We ran DFT-LDA on B7InN8 in Amm2 and found that its mean atomic volume is 10 Å^3/atom. When Mg3SSeTe in Imm2 is calculated with DFT (PBE), the isotropic shear modulus μ (Hill approximation) is 15.87 GPa, the polycrystalline Young's modulus (Hill) is 42.47 GPa, the νH is 0.338, the longitudinal sound speed in the polycrystalline material is 4.617 km s⁻¹ and the vt (polycrystal) is 2.285 km s⁻¹. We ran DFT (r2SCAN) on ordered TiGe0.5Si1.5 in P2/c (biaxially strained by +1% in the (001) plane) and found that its calculated bandgap is 0.0 eV. When NiSi8Ti7 in Pm (biaxially strained by -2.4% in the (001) plane) is calculated with DFT (r2SCAN), the length of lattice vector a is 6.221 angstrom, the unit cell dimension b is 3.547 angstrom, the lattice constant c is 10.18 angstrom, the mass density is 4.575 g/cm^3, the mean NN distance is 2.428 angstrom and the d_min(Ti–first shell) is 2.487 angstrom. When orthorhombic BaO3Ti (biaxially strained by -0.8% in the (001) plane) is calculated with PBE0, the calculated Eg^dir is 4.640 eV. In the lab, unstrained BaO3Ti (tetragonal, P4mm) shows a smallest direct gap of 3.13 eV (single crystal, 298 K, from k^2 extrapolation, optical absorption edge). When SnSi2GeO8 in C2 (+2.4% uniaxial strain along [010]) is calculated with hybrid DFT (HSE06), the calculated Eg^dir is 5.308 eV. We ran PET-OMAD-S+D3(BJ) (machine-learned potential) on BaO6PbZr2 in Amm2 (biaxially strained by -1% in the (100) plane) and found that its mean atomic volume is 14 Å^3/atom. When Ag2Te in Cmce is calculated with PBE+D3(BJ) (remark: doubtful: it includes the strain energy of another functional's geometry), the energy per atom referenced to the P21/c structure is 67.13 meV atom⁻¹. We ran DFT (PBEsol) on AgBiO12V4 in P-1 (P = 5 GPa) and found that its mean atomic volume is 12 Å^3/atom. When MnSiY in P4/nmm is calculated with DFT (PBEsol), the DOS within ~0.2 eV of EF is 0.797 states/eV per atom, the spin polarization ratio near the Fermi energy is -38.64 % and the largest local spin magnetic moment μ_spin is 1.878 Bohr magnetons. When ordered SnS1.5Se0.5 in Imm2 (biaxially strained by +1.5% in the (001) plane) is calculated with DFT (r2SCAN), the energy difference ΔE with respect to the unstrained lattice is 2.283 meV atom⁻¹ and the mean in-plane normal stress in the tension-positive convention is 1.013 GPa. When AlGaIn2Sb4 in P3m1 is calculated with DFT-LDA (remark: doubtful), the DOS within ~0.2 eV of EF is 0.028 states/eV per atom. When F4FeMn in P-4m2 is calculated with PBE+U, the largest local spin magnetic moment μ_spin is 4.680 Bohr magnetons. When ordered WS0.5Se1.5 in Pmn2_1 is calculated with r2SCAN+D3(BJ), the formation energy per atom is -0.7 eV per atom. When PdAuAg6 in P4/mmm (-1.6% biaxial strain in the (001) plane) is calculated with DFT (PBEsol), the calculated bandgap is 0.0 eV. We ran DFT (PBE) on CsS2O6 in R-3m and found that its mass density is 4.689 g/cm^3, its mean NN distance is 1.850 angstrom, its length of lattice vector a is 6.610 angstrom, its lattice constant c is 16.45 angstrom and its average distance from the S site to its 6 nearest neighbors is 1.784 angstrom. When stannite-type CuGaS4Zn2 (uniaxial [001] strain of -1%) is calculated with DFT (PBEsol), the lowest Γ-point phonon frequency excluding acoustic modes (imaginary reported as negative) is 85.64 1/cm. When C7GeSi6Sn2 in P3m1 (biaxially strained by +2.4% in the (0001) plane) is calculated with DFT (PBE), the (0001) out-of-plane strain is -1.006 %. When Ga4Sb3Bi in P-43m (+2.4% biaxial strain in the (001) plane) is calculated with DFT (r2SCAN), the DOS within ~0.2 eV of EF is 0.013 states/eV per atom. When a 2D sheet of AlGa2In3Se6 (in-plane strain: +1.2%, biaxial) is calculated with PW91, the average electron effective mass is 0.18 m_e. When Cl2CuF2Sb in Pmn2_1 is calculated with SevenNet-l3i5+D3(BJ) (machine-learned potential) (remark: without LO-TO splitting), the top zone-centre optical mode is 483 1/cm. When HfO4Si in Cmmm is calculated with DFT (PBEsol), the directionally averaged hole effective mass (harmonic mean) is 1.647 m_e. We ran DFT (PBE) on V13MnCo12 in R-3m and found that its length of lattice vector a is 4.680 angstrom and its lattice constant c is 48.69 angstrom. When tetragonal perovskite O3PbTi is calculated with DFT (r2SCAN), the mean atomic volume is 13 Å^3/atom. Experiment gives O3PbTi (P4mm) a volume of 12.66 Å³/atom (90 K, diffraction). When AsClMn2 in P4mm is calculated with vdW-DF-cx (remark: doubtful: it relaxed to a cell whose proportions differ from the given one's by over 8%), the mean atomic volume is 20 Å^3/atom. We ran PBE+D3 on InS in C2/m (remark: doubtful: it relaxed to a cell whose proportions differ from the given one's by over 8%) and found that its K0 is 32 GPa. We ran DFT (PBE) on Hg2S3TeZn2 in P3m1 and found that its mass density is 6.108 g/cm^3, its mean NN distance is 2.497 angstrom, its length of lattice vector a is 4.132 angstrom, its lattice constant c is 13.90 angstrom and its average distance from the Hg site to its 4 nearest neighbors is 2.652 angstrom. When MnFe2PtGe2 in P3m1 is calculated with DFT (PBEsol), the DOS within ~0.2 eV of EF is 0.787 states/eV per atom, the spin polarization ratio near the Fermi energy is -20.26 % and the largest local spin magnetic moment μ_spin is 3.003 Bohr magnetons. We ran PBE+D3 on ordered ZnS0.5Se0.5 in P-4m2 and found that its calculated Eg^dir is 1.621 eV. We ran SevenNet-0 (machine-learned potential) on Ag2TaNbO6 in Amm2 and found that its formation energy per atom is -1.9 eV per atom. When TiS3 in P21/m (-0.75% biaxial strain in the (001) plane) is calculated with PBE+D3(BJ), the energy difference ΔE with respect to the unstrained lattice is 1.207 meV atom⁻¹ and the mean in-plane normal stress in the tension-positive convention is -1.260 GPa. We ran MACE-MPA-0 (machine-learned potential) on Al9TaTiW in Fmm2 and found that its K0 is 154 GPa.